Measurements on BiVO4 (Pbcn) find a volume of 13.51 Å³/atom (diffraction). Within r2SCAN, BiVO4 [Pbcn] is found to have a mean atomic volume of 13.3 A^3/atom.

Within PBE, Al4MgZnO8 [F-43m] (+2% biaxial strain in the (111) plane) is found to have a calculated band gap of 3.91 eV.